Calculated properties

compound; symmetry; system; theory; remark; result; experimental value
VWS3Se; P3m1; at 2 GPa; r²SCAN+D3(BJ); -; "lattice constant a 3.186 Å; lattice constant c 24.01 Å; density 6.453 g/cm³; mean distance to the nearest neighbour 2.392 Å; shortest distance from S to its first shell of neighbours 2.348 Å; longest distance from S to its first shell of neighbours 2.396 Å"; -
β2-Na2UF6; -; -; HISS; -; volume 13 Å³/atom; Na2UF6 (P3): volume = 13.01 Å³/atom (diffraction)
MgGeO2; Cm; -; r²SCAN+rVV10; -; formation energy -2.0 eV/atom; -
SrBaSb; I4/mmm; -; PET-MAD-S 1.6 (machine-learned potential); without LO-TO splitting; highest zone-center phonon frequency 126 cm-1; -
Pb2Cd4Se3Te3; Cm; at 4.5 GPa; DFT-PBEsol; -; mean electron effective mass 0.28 m_e; -
LaPdAl; P-6m2, no. 187; -; AM05; -; "density of states within about 0.2 eV of the Fermi level 0.881 states/eV per atom; mean Fermi velocity 4.100 10⁵ m/s"; -
Ag3TaSSe3; R3m, no. 160; -; DFT-HSE06; -; "calculated smallest direct gap 3.098 eV; hole mass (harmonic mean over directions) 0.694 m_e"; -
Al4GaAs5; I-4; -; PBEsol+D3; doubtful; mean electron effective mass 0.31 m_e; -
ordered W0.5Mo0.5VSe4; Cm, no. 8; -; r²SCAN-L; -; density of states within about 0.4 eV of the Fermi level 0.408 states/eV per atom; -
MgAlInHfO6; R3, no. 146; -; DFT-PBEsol; -; volume 11 Å³/atom; -
Pt3TeSe3S2; Cm; -1.5% biaxial strain in the (010) plane; DFT (LDA); -; calculated band gap 0.0 eV; -
Ni8CuAu3; P-6m2, no. 187; -; LAK; doubtful: it includes the strain energy of another functional's geometry; formation energy 0.3 eV/atom; -